Simulation summary

black As
functional: PBE+D3(BJ)
unit-cell parameter a: 3.744 Å
b-axis lattice constant: 10.82 Å
lattice parameter c: 4.292 Å
density ρ: 5.724 g/cm³
average nearest-neighbour interatomic distance: 2.484 Å
measured: a = 3.65, b = 11, c = 4.47 Å (diffraction, on the paper's own axes), density = 5.577 g/cm³ (arsenolamprite, calculated from X-ray cell)

AuAl2Bi2 (space group C2/c, monoclinic), -0.5% uniaxial strain parallel to [001]
functional: DFT-PBEsol
unit-cell parameter a: 11.72 Å
b-axis lattice constant: 6.255 Å
lattice parameter c: 6.396 Å
density ρ: 9.507 g/cm³
average nearest-neighbour interatomic distance: 2.693 Å
shortest Al–X distance (X in the first shell): 2.559 Å

SiO2 (space group P6222), +0.5% uniaxial strain along [0001]
functional: DFT-r2SCAN
unit-cell parameter a: 5.052 Å
lattice parameter c: 5.572 Å
density ρ: 2.431 g/cm³
average nearest-neighbour interatomic distance: 1.609 Å
shortest O–X distance (X in the first shell): 1.609 Å
maximum first-shell O–neighbour separation r_max: 1.609 Å
measured: unstrained SiO2 (high-quartz, P6222): a = 5.038, c = 5.46 Å; unstrained SiO2 (β-quartz, P6222): density = 2.53 g/cm³ (high-temperature phase)

rhombohedral BiFeO3
functional: DFT-PBE
unit-cell parameter a: 5.629 Å
lattice parameter c: 14.03 Å
density ρ: 8.095 g/cm³
average nearest-neighbour interatomic distance: 2.033 Å
measured: a = 5.564, c = 13.835 Å (296 K, diffraction), density = 8.37 g/cm³